{"compound": "Zr7TiC2N2", "space_group": "Imm2", "method": "OFR2", "atomic volume [Å^3/atom]": 16}
{"compound": "AlB4N5", "space_group": "I-4", "system": "at 6 GPa", "method": "rSCAN", "calculated Eg^dir [eV]": 5.286}
{"compound": "YZr3", "space_group": "P-6m2, no. 187", "method": "DFT-PBEsol", "ρ0λ averaged over transport directions [10⁻¹⁶ Ω m²]": 16.25, "ρ0λ within the basal plane [10⁻¹⁶ Ω m²]": 15.55, "out-of-plane (c-axis) ρλ product [10⁻¹⁶ Ω m²]": 17.83, "Poisson's ratio from the Hill-averaged bulk and shear moduli": 0.289, "polycrystalline P-wave velocity [km s⁻¹]": 4.568, "polycrystalline shear wave velocity [km s⁻¹]": 2.489}
{"compound": "Ga3B2P3Sb2", "space_group": "R3m, no. 160", "system": "biaxially strained by -0.5% in the (0001) plane", "method": "hybrid DFT (HSE06)", "calculated band gap [eV]": 0.0}
{"compound": "SnPbSi2O8", "space_group": "C2/m, no. 12", "method": "DFT (r2SCAN)", "polycrystalline shear wave velocity [km s⁻¹]": 4.134, "elastic-constant Debye temperature TD [K]": 631.0}
{"compound": "TiTeSe", "space_group": "Cm, no. 8", "method": "DFT (LDA)", "atomic volume [Å^3/atom]": 23}
{"compound": "AgZn3InS5", "space_group": "P1", "system": "at 3 GPa", "method": "PBEsol+D3(BJ)", "calculated Eg^dir [eV]": 1.259}
{"compound": "TlAuI2", "space_group": "C2/m, no. 12", "system": "-0.5% strain applied along the [001] axis", "method": "hybrid DFT (HSE06)", "calculated Eg^dir [eV]": 2.957}
{"compound": "Ti6Cd2Cu", "space_group": "Fmmm, no. 69", "method": "MACE-MPA-0 (machine-learned potential)", "remark": "doubtful: the cell and its end members may not have kept one structure", "mixing energy relative to Ti2Cd and Ti2Cu in the I4/mmm structure [meV/atom]": 38.90}
{"compound": "CuHg2InTeS3", "space_group": "P1", "system": "on the lattice of CuHg2GaTeS3", "method": "hybrid DFT (HSE06)", "calculated band gap [eV]": 0.8}
{"compound": "V9Ti2Re", "space_group": "Cmmm, no. 65", "system": "biaxially strained by +1% in the (010) plane", "method": "DFT (r2SCAN)", "lowest Γ-point phonon frequency excluding acoustic modes (imaginary reported as negative) [cm^-1]": 133.7}
{"compound": "tetragonal SrC2", "space_group": "I4/mmm, no. 139", "method": "DFT (r2SCAN)", "atomic volume [Å^3/atom]": 19, "observed": "volume 19.09 Å³/atom (diffraction)"}
{"compound": "Ti2NbCoIr2Al6", "space_group": "Amm2, no. 38", "method": "HISS", "DOS near EF (about ±0.4 eV) [states/eV per atom]": 0.332, "mixing energy relative to Ti3CoIr2Al6 and Nb3CoIr2Al6 in the Cmmm structure [meV/atom]": -13.13}
{"compound": "Mg2Pb3S5", "space_group": "R-3m, no. 166", "system": "+2% strain applied along the [1-100] axis", "method": "hybrid DFT (HSE06)", "calculated band gap [eV]": 0.8}
{"compound": "LuScAu2O6", "space_group": "P2/m, no. 10", "system": "constrained to the ScGaAu2O6 lattice", "method": "DFT (r2SCAN)", "average distance from each atom to its closest neighbor [Å]": 1.980, "Lu-site bond length averaged over the 4 nearest neighbours [Å]": 2.072}
{"compound": "Cu3Sc2InO6", "space_group": "C2/m, no. 12", "method": "DFT (r2SCAN)", "atomic volume [Å^3/atom]": 13}